DFT results

Task: estimate the r2SCAN result for AuCu3-type ScIn3 [Pm-3m].
Answer: density of states within about 0.2 eV of the Fermi energy 0.459 states/eV per atom

Task: estimate the r2SCAN result for D022 niobium trialuminide.
Answer: density of states within about 0.2 eV of the Fermi energy 0.116 states/eV per atom, G_VRH 115.3 GPa, Young's modulus E in the Hill approximation 269.9 GPa, single-crystal elastic constant C11 265.5 GPa, single-crystal elastic constant C12 100.6 GPa and single-crystal elastic constant C13 51.07 GPa

Task: estimate the PBE result for TiAg3 [I4/mmm].
Answer: density of states within about 0.2 eV of the Fermi energy 0.954 states/eV per atom, mean carrier speed at the Fermi energy 2.629 10⁵ m/s, largest local spin magnetic moment μ_spin 0.001 μ_B and near-EF spin polarization 14.03 %

Task: estimate the PBE result for hexagonal TiNb₂N₃ [P6̄m2, hexagonal] (in the TiW₂N₃ lattice).
Answer: density of states within about 0.2 eV of the Fermi energy 0.394 states/eV per atom

Task: estimate the r2SCAN result for trigonal TiNbB [P3m1, trigonal].
Answer: density of states within about 0.2 eV of the Fermi energy 0.684 states/eV per atom, mean carrier speed at the Fermi energy 2.826 10⁵ m/s, G_VRH 69.70 GPa, Young's modulus E in the Hill approximation 179.3 GPa, single-crystal elastic constant C11 310.7 GPa and single-crystal elastic constant C12 72.30 GPa

Q: What does PBEsol give for TaC [P-6m2] (on the lattice of TaN)?
A: The density of states within about 0.2 eV of the Fermi energy is 0.714 states/eV per atom and the mean carrier speed at the Fermi energy is 4.190 10⁵ m/s.

Task: estimate the PW91 result for body-centered cubic sodium (at a pressure of 4 GPa).
Answer: density of states within about 0.2 eV of the Fermi energy 0.390 states/eV per atom, mean carrier speed at the Fermi energy 11.38 10⁵ m/s, Drude plasma energy ħω_p averaged over directions 6.897 eV and ρ0λ averaged over transport directions 11.45 10⁻¹⁶ Ω m²
When Na (Im-3m) at ambient pressure is measured, the plasma energy is 5.7 eV (Drude fit to optical data).

Task: estimate the rSCAN result for HgZnP [F-43m].
Answer: density of states within about 0.2 eV of the Fermi energy 0.544 states/eV per atom and mean carrier speed at the Fermi energy 7.016 10⁵ m/s